Computed values

Calculations on Cu2SbPS8 in C2 with r²SCAN+D3(BJ)-ATM+SOC yield a V/N of 24.9 Å^3/atom.

Calculations on ZrNi2Zn3 in P6/mmm with r2SCAN yield a formation energy of -0.36 eV atom⁻¹.

Calculations on Cu2InAlSeS3 in P1 with HSE06 yield a V/N of 20.9 Å^3/atom.

Calculations on Cu2SnSb in R-3m with HSE06 yield a formation energy of 0.17 eV atom⁻¹.

With MACE-MPA-0 (machine-learned potential), we obtain for Mg2GeSiP4 in I-4 a V/N of 21.7 Å^3/atom.

With PET-MAD-S 1.6 (machine-learned potential), we obtain for In5GaSb6 in P31m a bulk modulus B_0 of 44 GPa.

With PET-MAD-S 1.6 (machine-learned potential), we obtain for ZrNb5 in C2/m a V/N of 18.9 Å^3/atom.

With HSE06, we obtain for cadmium germanium phosphide chalcopyrite (-3% biaxial strain in the (110) plane) a lowest q = 0 optical phonon frequency ν_opt (minus sign if imaginary) of 62.53 cm-1.

With LDA, we obtain for Fe2Pt2Ga in C2/m a magnetization M of 1.06 μB/atom.

With r2SCAN, we obtain for In3AlAs2Sb2 in Fmm2 (remark: doubtful: the gap is so narrow that the bands may be inverted) a hole effective mass (harmonic mean over directions) of 0.070 m_e.

Calculations on SrCu2P4 in I4/mmm with WC yield a density of states within about 0.2 eV of the Fermi energy of 0.312 states/eV per atom.

Calculations on Na2ThBr2I4 in C2/m with PET-MAD-S 1.6 (machine-learned potential) (remark: without LO-TO splitting) yield a top zone-centre optical mode of 177 cm-1.

Experiment gives Fe3Se4 (monoclinic Cr3S4 type, C2/m) at ambient pressure an ordered moment of 2.27 μB (powder, for Fe, 4.2 K, neutron diffraction). Calculations on Fe3Se4 (triiron tetraselenide) in Fd-3m (at 5 GPa) with LDA (remark: doubtful) yield a density of states within about 0.4 eV of the Fermi energy of 1.119 states/eV per atom, a near-E_F spin polarization of -25.43 % and a maximum local spin moment of 0.858 μ_B.

Calculations on Ba3SrNb2O9 in P-3m1 (-3% biaxial strain in the (10-10) plane) with PBEsol yield a lowest q = 0 optical phonon frequency ν_opt (minus sign if imaginary) of -127.0 cm-1.

In experiments on ZnCO3 (R-3c), the formation enthalpy is -812.78 kJ/mol (298.15 K). Calculations on smithsonite (zinc carbonate) in R-3c with PBEsol+D3(BJ) (remark: doubtful: it includes the strain energy of another functional's geometry) yield a formation energy of -1.50 eV atom⁻¹.

With PBEsol, we obtain for Pb2Sn2Se2STe in Cm (+3% biaxial strain in the (001) plane, other dimensions held) a calculated band gap E_g of 0.16 eV.